First-principles data

With r²SCAN, we obtain for ordered Cs1.5Na1.5Sb (P3m1, #156) a V/N of 44 Å³/atom. Calculations on Zr4GaB (P4/mcc, #124) (at 10 gigapascals) with PET-OMat-S (machine-learned potential) yield a V/N of 17 Å³/atom. With r²SCAN, we obtain for ordered Hf1.5Ti0.5Au3 (Amm2, #38) a V/N of 18 Å³/atom. As measured, Zn2TiO4 (P4122) has a volume of 10.81 Å³/atom (diffraction). Calculations on tetragonal spinel Zn2TiO4 with r²SCAN yield a V/N of 11 Å³/atom. Measurements on Ni2B (I4/mcm) find a volume of 8.82 Å³/atom (diffraction). With mBEEF, we obtain for Ni2B (I4/mcm, #140) a V/N of 8 Å³/atom. With PET-MAD-S 1.6 (machine-learned potential), we obtain for Ni2AuSn4 (R-3m, #166) (under biaxial strain of +3.6% in the (11-20) plane) a V/N of 20 Å³/atom. Measurements on YTaO4 (P2/c) find a volume of 12.25 Å³/atom (diffraction). Calculations on M'-YTaO4 with HSE06 yield a V/N of 12 Å³/atom. With r²SCAN, we obtain for Lu5SbBi4 (I4/m) a V/N of 30 Å³/atom. With MACE-MPA-0 (machine-learned potential), we obtain for Ga3In4As4Sb3 (R3m) a V/N of 30 Å³/atom. Calculations on Ru2AgNiAl4 (P4mm, #99) with r²SCAN yield a V/N of 14 Å³/atom. Calculations on SrZn3Ga (I4mm, #107) (under biaxial strain of +0.75% in the (110) plane) with GGA-PBEsol yield a V/N of 20 Å³/atom. Calculations on Ag3SbTe4 (C2/m) with GGA-PBEsol yield a V/N of 25 Å³/atom. Calculations on Sc2InS (R-3m) (-3% uniaxial strain along [1-100]) with PET-MAD-S 1.6 (machine-learned potential) yield a V/N of 21 Å³/atom. With SevenNet-l3i5 (machine-learned potential), we obtain for Hf2Ge (I4/mcm) (+1.6% biaxial strain in the (110) plane) a V/N of 20 Å³/atom. Calculations on ordered In0.375Ga0.5Al0.125As (Pm, #6) with GGA-PBEsol yield a V/N of 25 Å³/atom. Calculations on Hf2Sn3S6Se4 (P3m1, #156) (at 3 gigapascals) with PET-MAD-S 1.6+D3(BJ) (machine-learned potential) yield a V/N of 22 Å³/atom.